Simulation summary

| crystal | symmetry | observed | theory | mean atomic volume [Å^3/atom] |
|---|---|---|---|---|
| MoN | P-6m2 | MoN (P63mc): volume 10.01 Å³/atom (diffraction) | GGA-PBEsol | 9.8 |